Q: What does DFT (r2SCAN) give for Mn3Cu4Si (R-3m)?
A: The volume is 12.6 Å³/atom.

Q: What does r²SCAN+U give for Ba3Ni2O5 (C2)?
A: The volume is 16.7 Å³/atom.

Task: estimate the r²SCAN+rVV10 result for GaNbWS5 (#1).
Answer: volume 19.5 Å³/atom

Task: estimate the DFT (r2SCAN) result for Zn4Te3Se (P-43m).
Answer: volume 27.1 Å³/atom

Task: estimate the r²SCAN+rVV10 result for AgAu(OH)2 (#58).
Answer: volume 11.0 Å³/atom

Q: What does DFT (r2SCAN) give for In9B (#194)?
A: The volume is 26.6 Å³/atom.

Q: What does DFT (r2SCAN) give for ZnBe2Si3N6 (#6)?
A: The volume is 9.0 Å³/atom.

Q: What does DFT (r2SCAN) give for Na3BiO4 (#13)?
A: The volume is 12.9 Å³/atom.
When it is measured, the volume is 13.08 Å³/atom (diffraction).

Task: estimate the r²SCAN+rVV10 result for CoGaSb2 (#64).
Answer: volume 19.6 Å³/atom

Task: estimate the r²SCAN+rVV10 result for ScMo2Co3Ge3 (#44).
Answer: volume 14.8 Å³/atom

Task: estimate the DFT (r2SCAN) result for IrCu2Ag (#164) (no spin).
Answer: volume 13.8 Å³/atom

Q: What does DFT (r2SCAN) give for SnGe5Si (#82)?
A: The volume is 23.9 Å³/atom.

Q: What does DFT (r2SCAN) give for InGe3N3 (#6)?
A: The volume is 15.6 Å³/atom.

Task: estimate the r²SCAN+rVV10 result for MgBeSe2 (#156).
Answer: volume 18.7 Å³/atom

Task: estimate the DFT (r2SCAN) result for Os2VGe (#225).
Answer: volume 13.7 Å³/atom

Q: What does r²SCAN+rVV10 give for SnMoO5 (#14)?
A: The volume is 12.1 Å³/atom.